Experiment gives Fe12O19Sr (P63/mmc) a volume of 10.39 Å³/atom (diffraction).
Task: estimate the rVV10 result for M-type hexaferrite Fe₁₂O₁₉Sr.
Answer: mean atomic volume 9.9 A^3/atom

Task: estimate the OFR2 result for CuFeSe2 (P-42m).
Answer: E_f -0.30 eV atom⁻¹

When FeLuO3 (P63cm) is measured, the ordered moment is 2.84 μB (for Fe, at 6 K, by neutron diffraction, on a bulk sol-gel sample).
Task: estimate the PBE0 result for FeLuO₃ orthoferrite.
Answer: local spin moment on Fe 3.98 μ_B

Experimentally, O8W2Zr (P213) has a = 9.159 Å (cubic).
Q: What does vdW-DF3-opt2 give for alpha-O₈W₂Zr?
A: The lattice constant a is 9.232 angstrom.

As measured, B6LaNi12 (Cmc21) has a = 9.598, b = 7.414, c = 11.075 Å (diffraction, on the paper's own axes).
Q: What does vdW-DF3-opt2 give for B₆LaNi₁₂ (#36)?
A: The lattice constant a is 9.563 angstrom, the b-axis length is 7.372 angstrom and the unit-cell parameter c is 11.031 angstrom.

Task: estimate the LDA result for inverse spinel CoGa₂O₄ (#74).
Answer: local spin moment on Co 2.39 μ_B

Q: What does HSE06+D3 give for Bi₂Nb₂O₉Sr (#36) (remark: the highest of several in any direction)?
A: The LO(Γ) frequency is 928 1/cm.

Q: What does PBEsol give for Sc₅Sn₃ (#193)?
A: The E_f is -0.74 eV atom⁻¹.

Task: estimate the HSE06 result for Ag₂KS₄Sb (#121).
Answer: computed smallest valence-to-conduction band separation at the same k-point 2.39 eV

Q: What does rVV10 give for BaS₂Sn (#14)?
A: The E_f is -1.42 eV atom⁻¹.

When HgO4S (Pmn21) is measured, a = 6.581, b = 4.785, c = 4.821 Å (diffraction, on the paper's own axes).
Q: What does optB88-vdW give for HgO₄S (#31)?
A: The lattice constant a is 6.651 angstrom, the b-axis length is 4.831 angstrom and the unit-cell parameter c is 4.894 angstrom.

Measurements on CdCs2Ge3S8 (P212121) find a volume of 28.32 Å³/atom (293 K, diffraction).
Task: estimate the MS2 result for CdCs₂Ge₃S₈ (#19).
Answer: mean atomic volume 30.7 A^3/atom

Task: estimate the optB86b-vdW, Reuss's bound, as under hydrostatic pressure result for Cs2HgCl4 (Pnma).
Answer: bulk modulus K 12 GPa

When HLi (Fm-3m) is measured, a = 4.083 Å (rock-salt, 298 K, natural lithium, x-ray diffraction).
Q: What does RPBE give for HLi (#225)?
A: The lattice constant a is 4.067 angstrom.

Q: What does PBE+U give for columbite-type Nb₂NiO₆?
A: The local spin moment on Ni is 1.73 μ_B.

Measurements on Ga2Se3 (Cc) find a volume of 24.56 Å³/atom (diffraction).
Task: estimate the r²SCAN result for beta-Ga₂Se₃ (#9).
Answer: mean atomic volume 25.2 A^3/atom

In the lab, Mg3Cd (P63/mmc) shows a formation enthalpy of -22 kJ/mol for Mg3Cd (D019).
Task: estimate the vdW-DF3-opt2 result for Ni3Sn-type Mg₀.₇₅Cd₀.₂₅.
Answer: E_f -0.08 eV atom⁻¹

Q: What does HSE06 give for double perovskite AlCa₂O₆Ta?
A: The lattice constant a is 5.360 angstrom, the b-axis length is 5.423 angstrom, the unit-cell parameter c is 9.297 angstrom and the unit cell parameter beta is 125.08 degrees.

As measured, BrLaO (P4/nmm) has a band gap of 5.35 eV (powder, diffuse reflectance).
Task: estimate the PBE0 result for BrLaO (#129).
Answer: computed smallest valence-to-conduction band separation at the same k-point 6.19 eV

In experiments on LiNiO4P (Pnma), the optical gap is 5.1 eV (powder, main absorption edge in diffuse reflectance).
Task: estimate the r2SCANh result for olivine-type LiNiO₄P.
Answer: computed smallest valence-to-conduction band separation at the same k-point 4.91 eV

Q: What does optB88-vdW give for AgGeYb (#189)?
A: The E_f is -0.52 eV atom⁻¹.

Experiment gives FePd3 (Pm-3m) a formation enthalpy of -63.99 kJ/mol (high-temperature direct synthesis calorimetry).
Q: What does r2SCAN+rVV10 give for L12 FePd₃?
A: The E_f is -0.15 eV atom⁻¹.

Q: What does HSE06+D3 give for Ga₂MgS₄ (#15)?
A: The computed VBM–CBM gap is 3.37 eV.

As measured, B2Re (P63/mmc) has a C33 of 1023 GPa (hexagonal B2Re type, 295 K, resonant ultrasound spectroscopy), a C44 of 269 GPa (hexagonal B2Re type, 295 K, resonant ultrasound spectroscopy) and a C66 of 241 GPa (hexagonal B2Re type, 295 K, resonant ultrasound spectroscopy).
Q: What does r2SCAN+D4 give for hexagonal B₂Re?
A: The c33 is 1093 GPa, the c44 is 283 GPa and the c66 is 261 GPa.

When FNa (Fm-3m) is measured, the band gap is 11.6 eV (NaCl structure).
Q: What does PBEsol give for rock-salt FNa (#225)?
A: The computed smallest valence-to-conduction band separation at the same k-point is 6.20 eV.

In the lab, CoSbZr (F-43m) shows a Young's modulus of 201 GPa.
Task: estimate the HSEsol result for half-Heusler CoSbZr.
Answer: polycrystalline shear modulus G 95.3 GPa, Young's modulus (isotropic average) 239 GPa, polycrystalline Poisson's ratio ν 0.256, c11 326 GPa, c12 81.9 GPa and c13 81.9 GPa

Task: estimate the PBE+D3 result for Be2(BO3)(OH) (Pbca).
Answer: E_f -2.36 eV atom⁻¹

Task: estimate the r2SCAN+rVV10 result for As₃Ir (#204).
Answer: computed smallest valence-to-conduction band separation at the same k-point 0.44 eV

As measured, INa (Fm-3m) has a = 6.475 Å (rock salt).
Task: estimate the MS2 result for INa (#225).
Answer: lattice constant a 6.440 angstrom

Measurements on CoO (Fm-3m) find a formation enthalpy of -237.9 kJ/mol (cubic, 298.15 K).
Task: estimate the r2SCAN+D4 result for rock-salt CoO (Fm-3m).
Answer: E_f -1.11 eV atom⁻¹

Task: estimate the PBEsol result for orthorhombic N₂SiZn (#33).
Answer: mean atomic volume 10.2 A^3/atom

Q: What does rVV10 give for C15 V₂Zr (#227)?
A: The net magnetic moment μ is 0.00 μB/atom.